First-principles data

Crystal & Symmetry & Case & Functional & Remark & Result & expt. \\
\hline
Mg2VCO2 & I4/mmm, no. 139 & - & r²SCAN & - & cell volume per atom 9.2 Å³/atom & - \\
Cd2AuInTe4 & Pmn21, no. 31 & - & HSE & - & calculated energy gap 0.82 eV & - \\
Cu2PdO3 & C2/c, no. 15 & - & r2SCAN+U & - & maximum local magnetic moment 0.64 Bohr magnetons; μ0M 0.00 T; energy of the lowest non-ferromagnetic order relative to the ferromagnetic state -21 meV per magnetic atom & - \\
RbAu2PO4 & I-42d, no. 122 & - & r²SCAN & - & clamped-ion dielectric permittivity ε(∞) 2.21; minimum optical phonon frequency at q = 0 6 cm^-1; highest Γ-point phonon frequency including LO–TO splitting 1067 cm^-1 & - \\
magnesium bismuthide & I-42d, no. 122 & temperature: 900, bands: hse06, carriers: holes, doping: 19 & strained cells' levels (r2SCAN, without spin-orbit coupling) & - & valence-band deformation potential 1.6 eV & - \\
HfBeSi & I41md, no. 109 & - & r2SCAN+rVV10 & - & B0 154 GPa & - \\
ZnGeS3 & Cm, no. 8 & - & r2SCAN+D4 & - & formation energy per atom -0.57 eV/atom & - \\
HgCdAs2P2(110) & P41, no. 76 & - & r²SCAN & may be polar & surface formation energy 0.56 J/m² & - \\
orthorhombic zinc germanium nitride & Pna21, no. 33 & - & G0W0@r2SCAN (with r2SCAN's spin-orbit coupling added) & - & calculated direct bandgap Eg,dir (G0W0 with SOC) 3.45 eV; calculated Eg,dir − Eg (G0W0+SOC) 0.00 eV & - \\
Ba3BN3 & Pmma, no. 51 & - & r²SCAN & - & formation energy per atom -1.01 eV/atom & - \\
NaMg5CdInO8 & Immm, no. 71 & - & HSE & - & calculated Eg^dir 4.32 eV & - \\
AgCu2HfTa3O11 & C2/c, no. 15 & - & r2SCAN+U & - & magnetic moment 0.00 μB per atom & - \\
MoZn3 & Pm-3m, no. 221 & - & GGA-PBEsol & - & magnetic moment 0.00 μB per atom & - \\
germanium(IV) sulfide & P42/nmc, no. 137 & - & HSE & - & calculated Eg^dir 2.44 eV; calculated energy gap including spin-orbit interaction 2.26 eV & GeS2 (phase not stated): band gap = 3.4 eV \\
quicklime & Cmcm, no. 63 & - & HSE & - & calculated Eg^dir 4.99 eV; calculated density 3.21 g/cm^3; energy relative to the most stable decomposition products 64 meV/atom & CaO (Fm-3m): smallest direct gap = 7.08 eV (assigned to Γ though others put the least direct gap at X, at an unstated temperature), density = 3.35 g/cm³ (theoretical (fully dense)) \\
Ba2TlBi2 & Immm, no. 71 & - & r²SCAN & - & modulus of elasticity in shear 16 GPa; elastic modulus 40 GPa & - \\
LaRh3O6 & Cmcm, no. 63 & - & r²SCAN & - & cell volume per atom 13.4 Å³/atom & - \\
Cu5Ge5Si2 & P-3m1 & no spin & r²SCAN & - & cell volume per atom 17.1 Å³/atom & - \\
aluminum diboride & P6/mmm, no. 191 & - & r2SCAN, at 300 K with vibrations & - & phonon-corrected volume V at 300 K from the r2SCAN meta-GGA 8.61 Å³/atom & - \\
CaGe2S2 & P-3m1, no. 164 & - & r2SCAN+rVV10 & - & magnetic moment 0.00 μB per atom & - \\
TaBeSi & P63/mmc, no. 194 & - & r2SCAN, from the Fermi surface & - & mean plasma frequency 5.71 eV & - \\
Ti3SeS5 & Pmn21, no. 31 & - & r2SCAN+rVV10 & - & calculated density 3.59 g/cm^3; energy relative to the most stable decomposition products 30 meV/atom; cohesive energy of the solid 5.10 eV/atom & - \\
Tl3MnO4 & P63, no. 173 & - & r2SCAN+U & - & maximum local magnetic moment 1.56 Bohr magnetons; μ0M 0.14 T; energy of the lowest non-ferromagnetic order relative to the ferromagnetic state 1 meV per magnetic atom & - \\
TlBa2NbO6(01-15) & R-3, no. 148 & - & r²SCAN & - & surface formation energy 1.00 J/m² & - \\
NaAlSb4 & Pnma & (001) surface & r2SCAN+rVV10 & - & ionization energy 4.45 eV & - \\
ZnNi4O5 & C2/m, no. 12 & - & r2SCAN+U & - & B0 209 GPa & - \\
HgAl2SnSb4 & I-4 & temperature: 300 & Boltzmann equation in PET-MAD, on a structure that the potential relaxed and DFT didn't & - & relative coherence contribution to the lattice thermal conductivity at 300 K (BTE, machine-learned potential) 1.17 %; relative contribution of four-phonon processes to the scattering of heat-carrying modes at 300 K, from the Boltzmann transport equation with a machine-learned potential 20.0 %; phonon MFP at 50% of cumulative κL at 300 K from the Boltzmann transport equation with an MLIP 154.4 nm; lattice thermal conductivity κa at 300 K (Boltzmann transport, ML potential) 4.21 W/mK; κL along b at 300 K (BTE, MLIP) 4.21 W/mK; κL,c(300 K) from MLIP + phonon BTE 3.60 W/mK & - \\
Cs2ZnSnTe4 & C2/c & (10-1) surface & r2SCAN+rVV10 & - & surface formation energy 0.24 J/m² & - \\
AgAuSe & Cmme & - & r2SCAN with spin-orbit coupling & - & E_inv (r2SCAN, negative for inverted bands) 1.27 eV & - \\
KNa8V3O3S9 & Cmc21 & - & HSE & - & calculated energy gap 2.94 eV & - \\
perovskite GdTiO3 & - & - & r2SCAN+U & - & maximum local magnetic moment 6.83 Bohr magnetons; μ0M 1.18 T; energy of the lowest non-ferromagnetic order relative to the ferromagnetic state -25 meV per magnetic atom & saturation moment per atom = 1.2 μB (single crystal, magnetometry) \\
2H-MoS2 & P63/mmc & (0001) surface & r2SCAN+D4 & - & surface formation energy 0.16 J/m² & - \\